Formula; Symmetry; System; observed; Theory; Remark; Result
LaGeBi2; P4/mmm, tetragonal; -; -; LDA; doubtful; "electronic DOS in a window of about ±0.2 eV centered on the Fermi energy 0.645 states/eV per atom; average electron speed at the Fermi level 6.431 10⁵ m/s"
FeNi4; I4/m; -; -; PBEsol+DMFT; -; "largest persistent d-electron local moment in the paramagnet 2.389 μ_B; largest instantaneous d-shell magnetic moment 2.665 μ_B"
TiNbCo2Si4; P-4m2, tetragonal; -; -; HSE06; doubtful: it includes the strain energy of another functional's geometry; formation energy per atom -0.26 eV atom⁻¹
Ti6PdSn; R-3, rhombohedral; -; -; PET-OMat-S (machine-learned potential); -; average volume per atom 17.0 A^3/atom
Ca2FeIr4Ge3; P-4m2, tetragonal; -; -; PET-OMat-S (machine-learned potential); -; "elastic stiffness coefficient c44 45.92 GPa; VRH Poisson's ratio 0.350; longitudinal wave speed c_L in a polycrystal 4.368 km/s; v_t (polycrystal) 2.100 km/s; Debye temperature from elastic constants 267.9 K"
Sr2NiTaO6; Fm-3m, cubic; NSP calculation; -; PBEsol; -; "electronic DOS in a window of about ±0.4 eV centered on the Fermi energy 0.293 states/eV per atom; ΔE relative to the ferromagnetic (FM) start 112.5 meV per Ni atom"
ZnMoF6; I4/mmm, tetragonal; -; -; r2SCAN; -; "lattice parameter a 5.614 Å; c-axis lattice parameter 7.938 Å; crystallographic density D_x 3.654 g/cm^3; average nearest-neighbor distance ⟨d_NN⟩ 1.967 Å"
HfZr2In; P4/mmm; -; -; LDA; -; average volume per atom 20.5 A^3/atom
CoCu6Al7; P2/m; -0.75% biaxial strain in the (001) plane; -; PBEsol; -; average volume per atom 12.5 A^3/atom
MnCo4Al2Ga; Pmmm; -; -; r2SCAN; doubtful; net spin moment 0.60 μB per atom
BaRh3Zn2; P6/mmm, hexagonal; (0001) plane strained biaxially by -1.2%; -; OFR2; doubtful: the average over energy may be far from the value at the Fermi level itself, and can even change the other way; electronic DOS in a window of about ±0.2 eV centered on the Fermi energy 1.098 states/eV per atom
V3B4; Immm, orthorhombic; -; -; rSCAN; -; electronic DOS in a window of about ±0.2 eV centered on the Fermi energy 0.390 states/eV per atom
In3Al2P5; R3m, rhombohedral; (11-20) plane strained biaxially by -1%; -; r2SCAN; -; "c-axis lattice parameter 49.26 Å; crystallographic density D_x 3.954 g/cm^3; average nearest-neighbor distance ⟨d_NN⟩ 2.433 Å; shortest P nearest-neighbour distance 2.341 Å; longest P–X distance (X = first-shell neighbor) 2.547 Å; ε_⊥ (normal to the (11-20) plane) 0.688 %"
C18H12P4; P-1, triclinic; at a pressure of 1 GPa; -; rVV10; -; theoretical VBM–CBM gap 0.47 eV
Ni3C; P6_322, hexagonal; (10-10) plane strained biaxially by +2.25%; -; r2SCAN; -; theoretical VBM–CBM gap 0.00 eV
AuRhS2; P2/c; -; -; PBEsol; -; formation energy per atom -0.38 eV atom⁻¹
AuGaSeTe; P-6m2, hexagonal; using the InGaSeTe cell parameters; -; LDA; -; electronic DOS in a window of about ±0.2 eV centered on the Fermi energy 0.347 states/eV per atom
Sc2Au; I4/mmm; -; -; r2SCAN; -; "crystallographic density D_x 7.326 g/cm^3; average nearest-neighbor distance ⟨d_NN⟩ 2.918 Å; lattice parameter a 3.325 Å; c-axis lattice parameter 11.77 Å; mean bond length between the Au site and its 12 nearest neighbours 3.054 Å"
InFeTa2O8; Cm; -; -; r2SCAN; -; formation energy per atom -2.53 eV atom⁻¹
In3GaP4; Amm2, orthorhombic; ε_biax = +2.25% in the (001) plane, all other strains zero; -; PBEsol; -; CBM effective mass 0.04 mₑ
C6H3I2NO3; P-1, triclinic; -; -; evGW0@r2SCAN; -; theoretical VBM–CBM gap 4.77 eV
Fe5CoNi; Cm, monoclinic; (100) plane strained biaxially by -4.5%; -; r2SCAN; -; average volume per atom 11.2 A^3/atom
Ag5FCl4; I4/mmm, tetragonal; (001) plane strained biaxially by +1.2%; -; r2SCAN; -; "E_strain 0.770 meV atom⁻¹; mean in-plane normal stress in the tension-positive convention 0.583 GPa"
Ag2CdSiS2Se2; C2, monoclinic; -1.6% axial strain in the [010] direction; -; HSE06; -; "lattice parameter a 13.19 Å; b lattice parameter 5.599 Å; c-axis lattice parameter 5.736 Å; crystallographic density D_x 5.003 g/cm^3; average nearest-neighbor distance ⟨d_NN⟩ 2.332 Å; shortest Cd nearest-neighbour distance 2.587 Å"
Ag2ZnSiO4; Pc, monoclinic; -; volume = 12.98 Å³/atom (diffraction); r2SCAN; -; average volume per atom 13.0 A^3/atom
SnPb4S5; R-3m, rhombohedral; -; -; MACE-MPA-0 (machine-learned potential); -; average volume per atom 26.8 A^3/atom
Mg4IrNiIn2; P-6m2, hexagonal; -; -; MACE-MPA-0 (machine-learned potential); -; average volume per atom 19.4 A^3/atom
TiNi6Si; P4/mmm; on the lattice of VNi6Si; -; PBEsol; -; electronic DOS in a window of about ±0.2 eV centered on the Fermi energy 0.392 states/eV per atom
BaPd3Ge; I4mm, tetragonal; -; -; PET-MAD-S 1.6 (machine-learned potential); -; minimum optical phonon frequency ω_min at the Γ point (imaginary modes negative) 63.94 cm⁻¹
C6H4ClNO; P2_1, monoclinic; (100) plane strained biaxially by +1%; -; HSE06+D3(BJ); -; theoretical VBM–CBM gap 2.17 eV
SnZnS2; P6_3mc, hexagonal; using the SnZnSe2 cell parameters; -; r2SCAN+rVV10; -; directional harmonic mean hole mass ⟨1/m_h*⟩⁻¹ 0.715 mₑ
Mn5Co2Ni5; C2/m, monoclinic; -; -; PET-OMat-S (machine-learned potential); -; formation energy per atom 0.00 eV atom⁻¹